Computed values

Formula; Space group; experimental value; Theory; Result
Hf2FeSi2; Immm; -; r2SCAN; cell volume per atom 15.7 Å³ per atom
CaCu3Co4O12; Immm; -; r2SCAN; "ρ 5.81 g cm⁻³; decomposition energy ΔEd (compound minus competing phases) 49 meV per atom; crystal binding energy relative to isolated atoms 4.56 eV per atom; N(EF) 0.14 per eV per atom"
GdCuPb; P6_3/mmc; -; r2SCAN; ΔEf -0.43 eV per atom
ZnInGaSe4; I-4; -; HSE06 with spin-orbit coupling; computed energy band gap 2.05 eV
MoS3; Im-3; MoS3 (phase not stated): formation enthalpy = -61 kcal/mol (298 K); PBE; ΔEf -0.35 eV per atom
Rb3Mn2Br7; I4/mmm; -; PBEsol+DMFT at 600 K; magnetic-ion share of the DOS at whichever edge of that gap has the smaller share 0.0 %
Mn16Ge9; I4/mmm; -; r2SCAN; ΔEf -0.08 eV per atom
Lu2Mn3Ni14; R-3m; -; r2SCAN; "maximum local moment m_max 3.28 μ_B; saturation magnetic polarisation Js 0.85 T; absolute spin polarisation at the Fermi level 60 %; energetic preference for ferromagnetism over the lowest-lying alternative ordering 24 meV per magnetic atom"
PaScC2; I4_1/amd; -; r2SCAN; "ρ 8.27 g cm⁻³; decomposition energy ΔEd (compound minus competing phases) -32 meV per atom; crystal binding energy relative to isolated atoms 7.02 eV per atom; N(EF) 0.16 per eV per atom"
Nb4N3; Pm-3m; -; PBE; compression modulus 286 GPa
RbLa2Br5; I4/mcm; -; r2SCAN+rVV10; decomposition energy ΔEd (compound minus competing phases) 46 meV per atom
K2PbCuCl6; P2_1/c; -; a test of r2SCAN+rVV10's magnetic order (no splitting calculated); HSE06 mean altermagnetic band splitting 0.000 eV
K2ZrSiO5; Cmcm; -; G₀W₀@r2SCAN, before the exciton; computed Eg (G0W0, no excitonic correction) 6.44 eV
MnGaGe; P4/nmm; -; r2SCAN; ΔEf -0.12 eV per atom
Sr2FeWO6 (SFWO); P1; Sr2FeWO6 (P21/c): ordered moment = 3.86 μB (for Fe, 10 K, neutron powder diffraction); r2SCAN+U; "maximum local moment m_max 3.81 μ_B; saturation magnetic polarisation Js 0.00 T; energetic preference for ferromagnetism over the lowest-lying alternative ordering -110 meV per magnetic atom"
CsNiCl3 (cesium nickel trichloride); P6_3/mmc; bulk modulus = 22 GPa (295 K, from ultrasonic elastic constants); r2SCAN+U; compression modulus 19 GPa
NaBa11Nd6Zn36; Imm2; -; r2SCAN; cell volume per atom 25.1 Å³ per atom
distorted antiperovskite Ca3AsN; -; -; diffusion Monte Carlo on cohesion (with LDA's fixed nodes, against r2SCAN); cohesive energy correction ΔE_coh from diffusion quantum Monte Carlo -0.19 eV per atom
NpPd2Ge2; I4/mmm; -; r2SCAN; computed energy band gap 0.00 eV
Na5Co3H12; Im-3m; -; PBE; net spin moment 0.08 μ_B/atom
CsUNbO6; P2_1/c; volume = 18.50 Å³/atom (diffraction); r2SCAN+rVV10; cell volume per atom 18.4 Å³ per atom
CsBaZn2Sb4; P4mm; -; r2SCAN+rVV10; cell volume per atom 32.0 Å³ per atom
Nb2O3 (niobium sesquioxide); C2/c; -; r2SCAN; cell volume per atom 11.6 Å³ per atom
Tl3BSe3; P2_1/m; -; r2SCAN+rVV10; computed energy band gap 1.05 eV